Calculated properties

- TaSiC2 in P3m1, #156, uniaxial strain ε = -4.5% along [11-20]: LDA mean atomic volume 11.7 Å³ per atom
- PtCuAl2 in P-3m1: AM05 mean atomic volume 15.8 Å³ per atom
- alpha-Ga4GeO8 in C2/m: PBE+D3(BJ) mean atomic volume 11.1 Å³ per atom; vs experimental value: volume 10.84 Å³/atom (diffraction)
- Co7Ir in P-6m2, #187, +3% biaxial (0001) strain at constant perpendicular cell length: GGA-PBE near-Fermi-level density of states (DOS, window half-width ≈ 0.2 eV) 1.044 states/eV per atom, spin polarisation near the Fermi level -39.02 %, largest atomic spin magnetic moment 1.711 μ_B
- ordered In0.5Ga0.5Bi in P-4m2, #115: r²SCAN calculated E_gap 0.00 eV
- BeBi3PS4 in P-43m: GGA-PBE calculated smallest valence-to-conduction band gap at the same k-point 0.768 eV
- CrNb2N3 in P-6m2, #187: r²SCAN calculated E_gap 0.00 eV
- ZnSn3O4 in P4mm, at 1.5 GPa: PBE+D3(BJ) mean atomic volume 16.3 Å³ per atom
- Hg2O in Pn-3m, #224: GGA-PBE mean atomic volume 24.4 Å³ per atom
- Mg4Zn3O7 in R-3m: MACE-MPA-0 (machine-learned potential) G_H 79.77 GPa, Hill-averaged Young's modulus 205.1 GPa, elastic modulus C11 290.6 GPa, elastic modulus C12 100.2 GPa, elastic modulus C13 87.25 GPa, elastic modulus C33 306.6 GPa
- NiPtFeMn in Pmmm, #47: PET-OMat-S (machine-learned potential) lowest zone-center optical phonon frequency (negative if imaginary) 130.2 cm⁻¹
- ordered In0.5Ga0.5P in P4/mmm, #123: PW91 calculated E_gap 0.00 eV; vs experimental value: In0.5Ga0.5P (alloy, F-43m): band gap 1.9 eV (295 K)
- AlCNi3 in Pm-3m, #221: r²SCAN near-Fermi-level density of states (DOS, window half-width ≈ 0.2 eV) 0.391 states/eV per atom
- Si3C2 in Cm, #8, uniaxial strain ε = +0.8% along [010]: GGA-PBE a 18.12 angstrom, unit cell dimension b 2.943 angstrom, unit-cell parameter c 4.685 angstrom, density 2.977 g/cm³, average nearest-neighbor distance 1.861 angstrom, min. Si–1NN distance 1.852 angstrom
- antiperovskite MgCCo3, spin polarisation off: GGA-PBEsol (remark: doubtful: it includes the strain energy of another functional's geometry) energy relative to the ferromagnetically initialized state 9.48 meV per Co atom
- PbTi2SnO6 in P4/mmm: GGA-PBEsol formation energy -2.34 eV/atom
- Cd3S2Te in P3m1, #156, -3% equibiaxial strain in (0001): LDA a 4.100 angstrom, unit-cell parameter c 10.70 angstrom, density 5.639 g/cm³, average nearest-neighbor distance 2.524 angstrom, min. Te–1NN distance 2.704 angstrom, maximum first-shell bond length around tellurium 2.760 angstrom
- Ba2F2ClI in P4mm, #99: HSE06@PBE calculated smallest valence-to-conduction band gap at the same k-point 5.487 eV
- Sn3SrBa2O9 in P-3m1, #164: SevenNet-l3i5 (machine-learned potential) lowest zone-center optical phonon frequency (negative if imaginary) -90.60 cm⁻¹
- SiO2 in I41/amd, #141: BKS (force field) (remark: doubtful) relative energy E_rel (reference: I-42d structure) -174.3 meV/atom
- Pt6GeSi2 in P31m, #157, +0.75% equibiaxial strain in (0001): WC (remark: doubtful: the cell's symmetry or starting geometry may have kept it from a lower structure) near-Fermi-level density of states (DOS, window half-width ≈ 0.2 eV) 0.181 states/eV per atom
- fluorite-type NiSi2, +1% equibiaxial strain in (111): GFN1-xTB (tight binding) mean atomic volume 15.1 Å³ per atom; vs experimental value: unstrained NiSi2 (Fm-3m): volume 13.17 Å³/atom (diffraction)
- ordered W0.5Mo0.5Te2 in P-6m2, #187, -1.5% equibiaxial strain in (0001): GGA-PBEsol calculated smallest valence-to-conduction band gap at the same k-point 1.038 eV
- MnVP in P4/nmm, #129, +3% equibiaxial strain in (110): GGA-PBE (remark: doubtful) ε_⊥ (normal to the (110) plane) -1.238 %
- AlGaAg2S4 in I-4, #82, +0.8% equibiaxial strain in (001): WC E_strained − E_unstrained 0.542 meV/atom, mean in-plane stress σ_∥ (positive = tensile) 0.497 GPa
- ordered Sc0.5Ga0.5N in P4/mmm, #123: PET-OMat-S (machine-learned potential) elastic modulus C44 141.8 GPa
- layered LiCoO2 in R-3m, -1.5% biaxial strain in the (11-20) plane, other dimensions held: BLYP effective mass of electrons 1.55 m0
- SnSi2Ge3 in Cm, #8, Imm2-type ordering: GGA-PBE mean atomic volume 24.4 Å³ per atom
- tetragonal MoMgSr2O6, uniaxial strain ε = -2.4% along [100]: GGA-PBEsol lowest zone-center optical phonon frequency (negative if imaginary) 35.66 cm⁻¹
- NiAl4 in C2/m, at 15 GPa: revPBE calculated E_gap 0.00 eV
- AlSc5N6 in C2/m, #12: GGA-PBE (remark: doubtful: the gap is so narrow that the bands may be crossed or inverted) calculated E_gap 0.13 eV
- IrNiRuTi in P4mm, #99: GGA-PBEsol near-Fermi-level density of states (DOS, window half-width ≈ 0.2 eV) 0.943 states/eV per atom, average band velocity magnitude at E_F 2.361 10⁵ m/s